DFT results

With r²SCAN+U, we obtain for Cs₂Mn₃PuF₁₂ in C2/m a site moments (Pu) of 4.16 μB.

With DFT (r2SCAN), we obtain for YVSi in P4/nmm a mean Bader basin volume (Y) of 17.3 Å³, a mean Bader basin volume (V) of 12.9 Å³ and a mean Bader basin volume (Si) of 26.8 Å³.

With DFT (r2SCAN), we obtain for SrMg₆Au₄ in P6̄m2 an electrons per atom (filled shells, Au 5d) of 9.8 and a band centre from the Fermi level (filled shells, Au 5d) of -5.04 eV.

Calculations on DyAu₂Si₂ in I4/mmm with DFT (r2SCAN) yield a volume of 18 Å³ per atom. Experiment gives it a volume of 18.06 Å³/atom (diffraction).